1. orthorhombic Cs2Ni(O2)2 (space group Immm): r2SCAN+U magnetization M 0.00 μB/atom
2. Tc5Si3 (space group I4/mcm): r²SCAN ρ(300 K) for 8 nm × 8 nm wire from r2SCAN 103.4 μΩ cm
3. cubic KMoO3 (potassium molybdenum oxide) (space group Pm-3m): r2SCAN, for the best-conducting or the mean polarisation lowest plasmon excitation energy (polarization-averaged or polarized along the best-conducting direction) 2.15 eV
4. Al2TeSe4 (space group I4/m): r²SCAN high-frequency dielectric constant ε∞ (r2SCAN) 7.98
5. MnCo2Pt (space group P-6m2): r²SCAN ρ 11.72 g/cm³, energy above the lowest-energy combination of other phases 380 meV per atom, cohesion energy 4.59 eV per atom, Fermi-level density of states 0.91 per eV per atom
6. rhombohedral Bi2GeTe4 (space group R-3m): HSE06+D3 magnetization M 0.00 μB/atom
7. cubic MgPtGe (magnesium platinum germanide) (space group F-43m): PBEsol modulus of rigidity 28 GPa, Young's modulus E 78 GPa
8. triclinic CAsOF7 (space group P-1): rev-vdW-DF2 ρ 2.84 g/cm³, energy above the lowest-energy combination of other phases 25 meV per atom
9. RbTaS2 (space group P63/mmc): r²SCAN E_form -1.27 eV per atom
10. hexagonal Mn3Bi2Sb (manganese bismuth antimonide) (space group P63/mmc): r²SCAN ρ 8.31 g/cm³, energy above the lowest-energy combination of other phases 4 meV per atom, cohesion energy 2.90 eV per atom, Fermi-level density of states 0.39 per eV per atom
11. monoclinic MoO3 (molybdenum oxide) (space group P2/c), wavelength: 193: HSE06 n(193 nm, HSE06) 1.80, Δn at 193 nm (HSE06 bands) 0.886
12. tetragonal Ba10ThTe24 (barium thorium telluride) (space group P422): r2SCAN+rVV10 computed Kane energy parameter of the lowest vertical band-to-band transition 0.00 eV
13. monoclinic ZnSnO2 (zinc tin oxide) (space group P21/c): r2SCAN with independent particles and HSE06's gap, where absorption reaches 1 per μm (remark: by direct transitions alone, 0.05 eV above the indirect gap) absorption onset (α = 1 μm⁻¹) 3.32 eV
14. ScB3 (space group P6/mmm): r²SCAN atomic volume 10.9 A^3/atom
15. tetragonal VMoO5 (vanadium molybdenum oxide) (space group P4/nmm): HSE06 computed minimum direct band gap 3.31 eV, ρ 3.67 g/cm³, energy above the lowest-energy combination of other phases -39 meV per atom; vs experiment: VMoO5 (P4/n): optical gap = 0.9 eV (direct allowed extrapolation, lower of two edges, photoacoustic spectroscopy)
16. Mn2SnTe4 (space group Pnma): r2SCAN+rVV10 atomic volume 30.3 A^3/atom
17. triclinic WMoO6 (tungsten molybdenum oxide) (space group P-1), (0 0 1) facet: r2SCAN+U E_surf 0.33 J m⁻²
18. Sc4Si7 (space group P-6m2): r²SCAN second-highest principal plasma energy divided by the highest 1, flat-surface absorptance averaged over the solar spectrum 38 %, luminous transmittance in daylight (10 nm film) 18 %, plasmonic figure of merit −ε′/ε″ at 633 nm 0.09, reflectance (633 nm) 60 %, absolute reflectance anisotropy between polarizations at 633 nm 7 points
19. orthorhombic SnSe (space group Pnma): r2SCAN+rVV10 atomic volume 27.2 A^3/atom; vs experiment: SnSe (Fm-3m): volume = 27.27 Å³/atom (diffraction)
20. orthorhombic TiTaO4 (titanium tantalum oxide) (space group Cmm2): PBEsol atomic volume 11.1 A^3/atom
21. tetragonal ErScNb2Ru4 intermetallic (space group P4/mmm): r²SCAN E_form -0.50 eV per atom
22. KC6 (space group P6/mmm), spin-orbit: if heavy: linear response in r2SCAN dimensionless e-ph coupling constant 0.62
23. cubic Lu2Sn2O7 (lutetium tin oxide) (space group Fd-3m), carriers: holes: HSE06 HSE06 minimum direct VB1–VB2 splitting near the VBM 0.02 eV
24. trigonal BiSnTe (bismuth tin telluride) (space group P-3m1): r2SCAN+rVV10 width of the hyperbolic energy window 0.00 eV, CIELAB chroma C*ab 1, L* colour parameter 83, CIELAB a* 1, colour coordinate b* -1, flat-surface absorptance averaged over the solar spectrum 38 %
25. orthorhombic Er5Hg2Te2 (erbium mercury telluride) (space group Cmce): r2SCAN+rVV10 ρ 10.37 g/cm³, energy above the lowest-energy combination of other phases -9 meV per atom, Fermi-level density of states 0.43 per eV per atom
26. monoclinic Cu2CdGeTe2S2 (space group C2): r²SCAN atomic volume 23.9 A^3/atom
27. orthorhombic SrFe2S3 (strontium iron sulfide) (space group Pmc21), gap: HSE06, wavelength: 193, period: 100, width: 30, height: 150: r2SCAN with the gap of HSE06, with independent particles refractive index n of the film at 193 nm 2.30, imaginary refractive index k of the film at 193 nm 1.23
28. monoclinic CsHf2Zr4As4Te4 (space group P2/m): r²SCAN ωp (E ∥ a) 3.21 eV, intraband plasma frequency for b-axis polarisation 3.41 eV, Drude plasma frequency for E ∥ c 0.48 eV, plasma frequency anisotropy ωp,mid/ωp,min 10.7
29. trigonal CaAl2Ge2 (calcium aluminum germanide) (space group P-3m1): r²SCAN E_form -0.48 eV per atom
30. tetragonal HfSiTe (space group I4/mmm): r2SCAN+D4 magnetization M 0.00 μB/atom
31. monoclinic AgAsS2 (space group Cc): HSE06 with spin-orbit coupling computed band gap 0.99 eV; vs experiment: AgAsS2 (phase not stated): band gap = 2.08 eV (295 K, indirect, polarization perpendicular to crystal axis, indirect absorption edge)
32. orthorhombic MgAl2SiN4 (space group Pmn21): r2SCAN+rVV10 atomic volume 10.4 A^3/atom